{"formula": "ordered Sn0.5Ge0.5O2", "sg": "#65", "case": "-1.2% biaxial strain in the (100) plane", "xc": "r²SCAN", "cell length a [angstrom]": 6.473, "lattice constant b [angstrom]": 6.472, "c [angstrom]": 3.014, "D_calc [g cm⁻³]": 6.717, "mean NN distance [angstrom]": 1.918, "min. Ge–1NN distance [angstrom]": 1.881}
{"formula": "Sn6AgBa", "sg": "#123", "xc": "MS2", "D(E) averaged from about 0.2 eV below to about 0.2 eV above EF [states/eV per atom]": 0.419}
{"formula": "SbAsTe3", "sg": "#1", "xc": "PBEsol", "total-energy difference E − E(ordered P21/m) [meV/atom]": -0.434}
{"formula": "NpH3", "sg": "#164", "case": "+1.2% biaxial strain in the (0001) plane", "xc": "PBEsol", "remark": "doubtful: the result may have an error that comes from the set-up or the analysis", "maximum site-projected spin moment [Bohr magnetons]": 2.769}
{"formula": "ZnNi6Hf", "sg": "#187", "xc": "OFR2", "magnetic moment [μB per atom]": 0.08}
{"formula": "C8H7Cl4N2O2", "sg": "P21/m", "case": "at 4.5 GPa", "xc": "HSE06+D3(BJ)", "D(E) averaged from about 0.4 eV below to about 0.4 eV above EF [states/eV per atom]": 0.026}
{"formula": "Ga7AsSb6", "sg": "#119", "xc": "PET-OMAD-S (machine-learned potential)", "single-crystal elastic constant C44 [GPa]": 35.99, "νH": 0.269, "hardness (Vickers, empirical estimate) [GPa]": 4.122, "polycrystalline longitudinal sound velocity [km s⁻¹]": 3.943, "S-wave velocity of the polycrystalline material [km s⁻¹]": 2.217, "Debye temperature ΘD from the average sound velocity [K]": 242.9}
{"formula": "Co4Al3Ni3", "sg": "P3m1", "xc": "PET-OMat-S (machine-learned potential)", "arithmetic mean of the Voigt and Reuss shear moduli [GPa]": 64.04, "VRH-averaged elastic modulus E [GPa]": 168.5, "single-crystal elastic constant C11 [GPa]": 231.3, "single-crystal elastic constant C12 [GPa]": 118.0, "single-crystal elastic constant C13 [GPa]": 95.89, "single-crystal elastic constant C33 [GPa]": 291.1}
{"formula": "HfHgCuAgS4", "sg": "#82", "xc": "CAM-B3LYP", "computed bandgap [eV]": 4.35}
{"formula": "Pd3S", "sg": "#63", "case": "+2% biaxial strain in the (010) plane", "xc": "r²SCAN", "cell length a [angstrom]": 7.506, "lattice constant b [angstrom]": 5.257, "c [angstrom]": 6.535, "D_calc [g cm⁻³]": 9.050, "mean NN distance [angstrom]": 2.318, "min. Pd–1NN distance [angstrom]": 2.298, "experimental value": "unstrained Pd3S (orthorhombic high-temperature phase, Ama2): density 9.57 g/cm³ (quenched, X-ray)"}
{"formula": "AlTlCu2Se4", "sg": "#39", "xc": "r²SCAN", "D(E) averaged from about 0.4 eV below to about 0.4 eV above EF [states/eV per atom]": 0.159, "total-energy difference E − E(ordered I-42m) [meV/atom]": 31.07}
{"formula": "TaAlPb2O6", "sg": "#148", "xc": "mBJ", "mh* (harmonic average over directions) [m₀]": 0.626}
{"formula": "Ir3Ag4Cu", "sg": "P2/m", "xc": "LDA", "D(E) averaged from about 0.2 eV below to about 0.2 eV above EF [states/eV per atom]": 1.056}
{"formula": "AuKRbP", "sg": "#11", "xc": "HSE06", "computed bandgap [eV]": 1.51}
{"formula": "NbInO4", "sg": "#13", "xc": "LDA", "electron effective mass m* [m₀]": 1.09}
{"formula": "CoNi3Ge2", "sg": "P3m1", "xc": "PBEsol", "D_calc [g cm⁻³]": 9.246, "mean NN distance [angstrom]": 2.362, "cell length a [angstrom]": 3.968, "c [angstrom]": 10.02, "avg. 1NN shell distance (Co site) [angstrom]": 2.508}
{"formula": "LuLiO2", "sg": "#141", "case": "-0.75% biaxial strain in the (110) plane", "xc": "PBEsol", "volume per atom [Å3/atom]": 11.6}
{"formula": "cubic PbCsBr3", "sg": "#221", "case": "-4.5% uniaxial strain along [001]", "xc": "GW (G₀W₀@LDA)", "computed bandgap [eV]": 2.06}
{"formula": "Cu3FeZr4", "sg": "#123", "xc": "SevenNet-0 (machine-learned potential)", "remark": "doubtful: it relaxed to a cell whose proportions differ from the given one's by over 8%", "single-crystal elastic constant C44 [GPa]": 36.36, "νH": 0.410, "polycrystalline longitudinal sound velocity [km s⁻¹]": 4.607, "S-wave velocity of the polycrystalline material [km s⁻¹]": 1.802, "Debye temperature ΘD from the average sound velocity [K]": 236.0}
{"formula": "BaRh3Sn2", "sg": "P6/mmm", "xc": "PBEsol", "remark": "without LO-TO splitting", "maximum zone-center phonon frequency (no LO-TO splitting) [cm⁻¹]": 246}
{"formula": "BiOF", "sg": "P3m1", "xc": "PBEsol+D3(BJ)", "formation energy [eV/atom]": -1.59}
{"formula": "ordered Mo3As0.75P0.25", "sg": "#202", "xc": "SG4", "formation energy [eV/atom]": -0.13}
{"formula": "ordered Ba0.25Ca0.75GeO3", "sg": "#6", "xc": "rigid-ion Morse (force field)", "remark": "doubtful", "volume per atom [Å3/atom]": 10.9}
{"formula": "C10H20MgO12", "sg": "P-1", "case": "at 0.5 GPa", "xc": "HSE06+D3(BJ)", "computed bandgap [eV]": 4.24}
{"formula": "Mn8CrW3", "sg": "#156", "xc": "r²SCAN", "D_calc [g cm⁻³]": 12.16, "mean NN distance [angstrom]": 2.413, "cell length a [angstrom]": 4.643, "c [angstrom]": 7.628, "average Cr-site bond length (16 nearest neighbors) [angstrom]": 2.741}
{"formula": "Al4GaP5", "sg": "I-4", "case": "on the lattice of Al4GaAs5", "xc": "r²SCAN", "remark": "doubtful", "electron effective mass m* [m₀]": 0.36}
{"formula": "HfPd6Ge4", "sg": "#187", "xc": "PBEsol", "remark": "without LO-TO splitting", "maximum zone-center phonon frequency (no LO-TO splitting) [cm⁻¹]": 272}
{"formula": "Ti5Mo", "sg": "P-3m1", "xc": "r²SCAN", "formation energy [eV/atom]": 0.04}
{"formula": "Al4Hf2Zr", "sg": "#139", "xc": "rSCAN", "formation energy [eV/atom]": -0.42}
{"formula": "SnPbO3", "sg": "#127", "xc": "LC-ωPBE", "computed bandgap [eV]": 8.06, "experimental value": "SnPbO3 (Fd-3m): band gap 2.8 eV (powder, UV-vis diffuse reflectance)"}
{"formula": "MgMo3", "sg": "#223", "xc": "PET-OMat-S (machine-learned potential)", "bulk modulus K [GPa]": 172}
{"formula": "AlCo5IrMo", "sg": "#38", "xc": "LDA", "remark": "doubtful: it includes the strain energy of another functional's geometry", "formation energy [eV/atom]": -0.21}